Calculated properties

DFT (PBEsol) predicts that Mn2Ge (P63/mmc) has a net magnetic moment μ of 1.4 Bohr magnetons per atom. PET-MAD-S 1.6 (machine-learned potential) gives the Ca-Pd-Ga-Sn compound Ca3PdGa3Sn2 (P-62m) a Hill shear modulus of 30.98 GPa, a Young's modulus (Voigt–Reuss–Hill average) of 78.39 GPa, a C11 of 85.42 GPa, a C12 of 37.97 GPa, a C13 of 39.22 GPa and a C33 of 98.57 GPa. optB88-vdW predicts that Sr2Ti2Sb2OF2 (I4/mmm) (+2% biaxial strain in the (001) plane) has an average DOS within approximately ±0.2 eV of the Fermi level of 0.451 states/eV per atom, an elastic strain energy of 7.421 meV atom⁻¹ and an average in-plane stress (tensile positive) of 2.878 GPa. EV93 predicts that LaGaH4F2 (I4/mmm) (on the lattice of LuGaH4F2) has an electron effective mass of 0.90 m_e. DFT (PBEsol) predicts that the Mn-Pd compound MnPd8 (I4/mmm) (ferromagnetic (110) sheets with alternating magnetization) has an average DOS within approximately ±0.4 eV of the Fermi level of 1.305 states/eV per atom and a maximum atom-resolved spin moment of 3.888 μ_B. r2SCAN meta-GGA predicts that ScCu7O12 (Im-3) (+1.5% biaxial strain in the (110) plane) has a volume per atom of 9 Å^3/atom. rev-vdW-DF2 predicts that Mo3S2Se4 (Cm) has a volume per atom of 20 Å^3/atom. HSE06 hybrid DFT gives cubic CdS (F-43m) (+1.5% shear deformation between [110] and [001]) an electron effective mass of 0.17 m_e. Experiment gives unstrained CdS (wurtzite, P63mc) an electron mass of 0.21 m_e (300 K). HSE06 hybrid DFT gives palladium tin phosphide (PdSn3P4) (Pc) a calculated bandgap of 0.0 eV. HSE06 hybrid DFT gives cesium sodium niobium oxide (Cs3NaNb4O12) (Im-3m) a calculated direct gap Eg,dir of 2.627 eV. HSE06 hybrid DFT predicts that the Sc-Ru-In compound ScRuIn5 (P4/mmm) has an average DOS within approximately ±0.2 eV of the Fermi level of 0.336 states/eV per atom, a Hill shear modulus of 39.99 GPa, a Young's modulus (Voigt–Reuss–Hill average) of 103.4 GPa, a C11 of 147.1 GPa, a C12 of 40.48 GPa and a C13 of 62.80 GPa. r2SCAN meta-GGA predicts that calcium zinc oxide (CaZn2O3) (Immm) has a directionally averaged hole effective mass (harmonic mean) of 1.140 m_e, a Hill shear modulus of 56.51 GPa, a Young's modulus (Voigt–Reuss–Hill average) of 149.3 GPa, a Poisson's ratio (Hill) of 0.321 and a longitudinal acoustic velocity (polycrystalline average) of 6.377 km/s. DFT (PBEsol) gives the V-Zn-Ga compound VZnGa (P6_3/mmc) (under 3 GPa) an a-axis length of 4.161 Å, a lattice parameter c of 5.418 Å, a theoretical density of 7.607 g/cm^3, a mean nearest-neighbour (NN) spacing of 2.504 Å, a shortest Zn–neighbor distance in the first coordination shell of 2.402 Å and a longest Zn–neighbour distance in the first coordination sphere of 2.758 Å. r2SCAN meta-GGA gives strontium nickel tin silicide (Sr2Ni2SnSi3) (Cm) (ε_[100] = -0.75%, uniaxial) a longest Sr–neighbour distance in the first coordination sphere of 3.651 Å and a mean lateral strain ε_lat of 0.170 %. DFT (PBEsol) gives iron boride (Fe2B) (I4/mcm) (parallel spin alignment) a net magnetic moment μ of 1.1 Bohr magnetons per atom. In the lab, Fe2B (CuAl2 type, I4/mcm) shows a saturation moment per atom of 1.27 μB. PET-OMAD-S (machine-learned potential) predicts that Mg2Ni2Si3 (C2/m) has a volume per atom of 14 Å^3/atom. optB88-vdW gives sodium aluminum hydride (Na2AlH5) (P4/mmm) (remark: doubtful: it includes the strain energy of another functional's geometry) a ΔEf of -0.2 eV atom⁻¹. TASK predicts that the Li-Mn-Bi compound LiMnBi (P4/nmm) has a maximum atom-resolved spin moment of 4.381 μ_B. PBE0 gives Ga4GeSb2Se (I-42m) a calculated bandgap of 1.2 eV. evGW0@r²SCAN gives Al2PAs (R3m) (-0.8% (10-10) biaxial strain) a calculated bandgap of 2.1 eV. r2SCAN meta-GGA predicts that the Nb-Co-Ir compound Nb2CoIr (Pmn2_1) (-3% (010) biaxial strain) has an a-axis length of 4.189 Å, a b of 5.757 Å, a lattice parameter c of 5.161 Å, a theoretical density of 11.66 g/cm^3, a mean nearest-neighbour (NN) spacing of 2.547 Å and a shortest Ir–neighbor distance in the first coordination shell of 2.600 Å. HSE06+D3(BJ) gives hafnium vanadium tin sulfide (HfV2SnS8) (P2/m) (non-spin-polarized) an average DOS within approximately ±0.4 eV of the Fermi level of 0.369 states/eV per atom and an energy relative to the ferromagnetically initialized configuration of 683.6 meV per V atom. rSCAN gives lithium nitride (LiN3) (R-3m) an electron effective mass of 1.67 m_e. DFT-LDA gives Al2CS (I-42d) (remark: doubtful) a directionally averaged hole effective mass (harmonic mean) of 0.497 m_e. r²SCAN+rVV10 predicts that Al3B3N4As2 (P3m1) has a theoretical density of 3.919 g/cm^3, a mean nearest-neighbour (NN) spacing of 1.762 Å, an a-axis length of 2.949 Å, a lattice parameter c of 17.96 Å and an average first-shell bond length around the As site of 1.963 Å. PET-MAD-S 1.6 (machine-learned potential) gives NbNO5 (P4/nmm) a B0 of 141 GPa. MACE-MPA-0 (machine-learned potential) predicts that RhSbS (Pmn21) (+0.75% uniaxial strain along [100]) has a volume per atom of 20 Å^3/atom. HSE06 hybrid DFT gives uranium palladium arsenide (UPdAs2) (P4/nmm) an average DOS within approximately ±0.2 eV of the Fermi level of 0.365 states/eV per atom, a degree of spin polarisation around EF of 43.48 % and a maximum atom-resolved spin moment of 1.827 μ_B. In experiments on it, the ordered moment is 1.69 μB (for U, 8.7 K, neutron diffraction). M06-SX predicts that Hf2Zr2Se7Te (Pm) has a calculated bandgap of 0.6 eV. rev-vdW-DF2 gives CdCl2-type CoCl2 (R-3m) a B0 of 27 GPa. Measurements on CoCl2 (R-3m) find a bulk modulus of 22.9 GPa. r2SCAN meta-GGA gives PuNTe (P4/nmm) (+1% (001) biaxial strain) a net magnetic moment μ of 1.1 Bohr magnetons per atom. rVV10 predicts that C18H4F4N4S4 (P-1) has a calculated direct gap Eg,dir of 1.454 eV.